First-principles data

ordered Hf₀.₅Zr₀.₅Sb₀.₅P₀.₅ [P-6m2, No. 187] by PET-MAD-S 1.6 (machine-learned potential) => elastic constant C44 114.1 GPa, Poisson's ratio (Voigt–Reuss–Hill average) 0.253, polycrystalline longitudinal sound velocity 5.027 km/s, transverse wave speed cT in a polycrystalline solid 2.892 km/s, Debye characteristic temperature from elastic data 347.0 K
ordered Si₀.₁₂₅Ge₀.₈₇₅ [P-4m2, No. 115], -3% uniaxial strain along [001] by GFN1-xTB (tight binding) (remark: doubtful: the gap is so narrow that the bands may be crossed or inverted) => calculated band gap 0.03 eV
NiB [Cmcm] by DFT (PBEsol) => density of states within about 0.2 eV of the Fermi energy 0.285 states/eV per atom, mean Fermi velocity ⟨vF⟩ 4.540 10⁵ m/s
AlAuZr₂ [I4/mmm, No. 139] by SCAN+rVV10 => density of states within about 0.2 eV of the Fermi energy 0.879 states/eV per atom, mean Fermi velocity ⟨vF⟩ 4.176 10⁵ m/s
Ti₂WSi₂C₅ [R3m, No. 160], at 7.5 GPa by r2SCAN meta-GGA => change in cell volume -3.407 %
Re₄V₃Si [Pmmm, No. 47] by MACE-MPA-0 (machine-learned potential) => formation energy from the elements -0.32 eV per atom
AlZr₃O [Cmcm, No. 63], +1% biaxial strain in the (001) plane by r2SCAN meta-GGA => maximum distance from Al to its first-shell neighbors 2.927 Å, strain along the (001) plane normal -0.760 %
Ni₂Sr₂As₂N [C2/m, No. 12], -1% uniaxial strain along [001] by r2SCAN+rVV10 => density of states within about 0.2 eV of the Fermi energy 0.565 states/eV per atom
RuCr₇ [I4/mmm, No. 139] by r2SCAN meta-GGA (remark: doubtful) => volumetric mass density 7.378 g/cm³, average nearest-neighbor distance 2.564 Å, cell parameter a 4.195 Å, c-axis lattice parameter 11.90 Å, first-shell ⟨d⟩ at the Cr site 2.640 Å
Fe2Ga2S5 [P63/mmc] by r2SCAN+rVV10 => cell parameter a 3.508 Å, c-axis lattice parameter 28.85 Å, volumetric mass density 4.446 g/cm³, average nearest-neighbor distance 2.270 Å
AlAsSiS [P3m1, No. 156] by mBEEF (remark: doubtful: it includes the strain energy of another functional's geometry) => formation energy from the elements -0.59 eV per atom
BaGe₃Te₄ [Pm, No. 6] by HSE06 hybrid DFT => cell parameter a 4.586 Å, unit-cell edge length b 4.305 Å, c-axis lattice parameter 13.03 Å, volumetric mass density 5.630 g/cm³, average nearest-neighbor distance 2.819 Å, lattice parameter β (conventional cell) 97.06 deg
Ga₂Pt₄TiMg [Amm2, No. 38] by r2SCAN meta-GGA => density of states within about 0.2 eV of the Fermi energy 0.432 states/eV per atom
B₆NP₅ [Pmm2, No. 25], -1.5% biaxial strain in the (001) plane by DFT-LDA => hole effective mass (harmonic mean over directions) 0.292 m₀
Bi₂CoLa₄ [I4/mmm, No. 139] by SevenNet-l3i5 (machine-learned potential) => elastic constant C44 3.70 GPa, Poisson's ratio (Voigt–Reuss–Hill average) 0.413, polycrystalline longitudinal sound velocity 2.943 km/s, transverse wave speed cT in a polycrystalline solid 1.134 km/s, Debye characteristic temperature from elastic data 118.6 K
Mg3Y2CuAu [C2], C2 order by HSE06 hybrid DFT (remark: doubtful: it includes the strain energy of another functional's geometry) => relative energy E_rel (reference: Amm2 ordering) 6.293 meV per atom
ZrPb₂O₂Se₂ [I4/mmm, No. 139], +3% uniaxial strain along [110], other dimensions held by DD-r2SCANH => calculated band gap 1.98 eV
Sn₂AgNiPd₄ [P4/nmm, No. 129], on the lattice of Pd4AgAuSn2 by DFT (PBEsol) => density of states within about 0.4 eV of the Fermi energy 0.587 states/eV per atom
Rh₃CaGe₂ [P6/mmm, No. 191], -3% uniaxial strain along [0001], other dimensions held by HISS (remark: doubtful: differences from other cells or methods may come from unequal k-meshes, smearings or other settings) => density of states within about 0.2 eV of the Fermi energy 0.237 states/eV per atom
strontium copper tungstate [I4/m, No. 87], -1.5% biaxial strain in the (100) plane by r2SCAN meta-GGA => average volume per atom 12.3 Å3/atom; vs measured: unstrained Sr2CuWO6 (I4/m): volume = 12.32 Å³/atom (diffraction)
ZnCu₂Sr₂O₂Se₂ [I4/mmm, No. 139] by MACE-MPA-0 (machine-learned potential) => elastic constant C44 11.30 GPa, Poisson's ratio (Voigt–Reuss–Hill average) 0.343, polycrystalline longitudinal sound velocity 4.084 km/s, transverse wave speed cT in a polycrystalline solid 1.994 km/s, Debye characteristic temperature from elastic data 257.8 K
ordered LaP₀.₅As₀.₅ [P4/mmm, No. 123] by r2SCAN meta-GGA => elastic constant C44 35.15 GPa, Poisson's ratio (Voigt–Reuss–Hill average) 0.240, polycrystalline longitudinal sound velocity 4.926 km/s, transverse wave speed cT in a polycrystalline solid 2.881 km/s, Debye characteristic temperature from elastic data 310.1 K
Co₃Cr [I4/mmm, No. 139] by SevenNet-0 (machine-learned potential) => lowest q = 0 optical phonon frequency ν_opt (minus sign if imaginary) 131.9 cm-1
Ge₂SiC [R-3m, No. 166], at 1.5 GPa by r2SCAN+rVV10 => change in cell volume -1.569 %